Computed values

When Sc replacing Zr (ScZr) (next to 4 Mg and 8 Zr) in tetragonal ordered Mg0.5Zn0.5Zr2 in No. 123 (substitution level 1/16) is calculated with MACE-MPA-0 (machine-learned potential), the substitution energy is -0.09 eV. We ran r2SCAN+rVV10 on a neutral Ag interstitial in Ba3LaRu2O9 in P63/mmc (30-atom cell) and found that its total spin magnetic moment of the cell is 5 Bohr magnetons and its maximum local spin moment is 0.933 Bohr magnetons. We ran BEEF-vdW on Al replacing Si (AlSi) in orthorhombic PdHf2Si2 in No. 71 (substitution level 1/16) and found that its density of electronic states g(E) within roughly 0.4 eV on either side of the Fermi level is 0.568 states/eV per atom. When Fe2Ga2S5 in P63/mmc is calculated with r2SCAN+rVV10 (remark: not the ground state), the a-axis lattice constant is 3.600 Å, the unit-cell parameter c is 30.16 Å, the crystal density is 4.037 g/cm3, the average nearest-neighbor distance is 2.317 Å and the average interlayer spacing is 15.08 Å. We ran HISS on the (001) surface of Ti2V3C4 in C2/m (19.0 Å film) (remark: doubtful: it includes the strain energy of another functional's geometry) and found that its surface energy per unit area is 2.46 J/m². When the (001) surface of Tl2CdGeSe4 in I-42m (13.4 Å film) is calculated with DFT-HSE06, the E_vac − E_VBM is 5.66 eV. When a thin film exposing the (001) face of CrW (approx. thickness 12 Å, Ta instead of the outermost W) is calculated with DFT (LDA), the vacuum work function is 4.52 eV. When Ge replacing Si (GeSi) in monoclinic Zn2AuLaSi in No. 5 (substitution level 1/5) is calculated with DFT-r2SCAN, the substitution energy is -0.06 eV. We ran DFT-HSE06 on rhombohedral CuPd in No. 166 (remark: doubtful: it includes the strain energy of another functional's geometry) and found that its ΔHf is -0.17 eV per atom. Experimentally, CuPd (Pm-3m) has a formation enthalpy of -25.3 kJ/mol. When the (100) surface of RaAgSF in P4/nmm (4.3 Å film) is calculated with HISS+SOC, the calculated VBM–CBM gap is 2.29 eV. When tetragonal ordered Ta0.2Nb0.8Ru(101) surface in No. 83 (d_slab = 11.2 Å) is calculated with DFT-HSE06, the calculated VBM–CBM gap is 0.00 eV. When Sn replacing Pt (SnPt) in cubic PtCr3N in No. 221 (25% Sn-doped) is calculated with DFT-PBEsol (remark: not the ground state; doubtful), the a-axis lattice constant is 3.811 Å, the mean distance between the dopant and its 12 nearest neighbours is 2.786 Å and the per-atom volume change ΔV/V0 is 1.809 %.